Calculated properties

r2SCAN+U gives Ni₂Rh₂O₅ in C2/m a volume of 10 Å³/atom. r2SCAN predicts that ZnSiO₂ in Ima2 has a volume of 30 Å³/atom. r2SCAN predicts that K₆MnGa₃O₈(OH)₄F₂ in P1 has a volume of 15 Å³/atom. r2SCAN gives InZr₃N₅ in P-1 a volume of 14 Å³/atom. HSEsol gives PdTiO₄ in Cmmm a volume of 10 Å³/atom. r2SCAN predicts that ScCo₂ in Fd-3m (non-spin-polarized) has a volume of 13 Å³/atom. When ScCo2 (Fd-3m) is measured, the volume is 13.63 Å³/atom (diffraction). r2SCAN+U gives AlV2O4 in C2/m a volume of 10 Å³/atom. When AlV2O4 (Fd-3m) is measured, the volume is 9.82 Å³/atom (diffraction). rev-vdW-DF2 gives Sc₂AsTe₂ in R-3m a volume of 26 Å³/atom.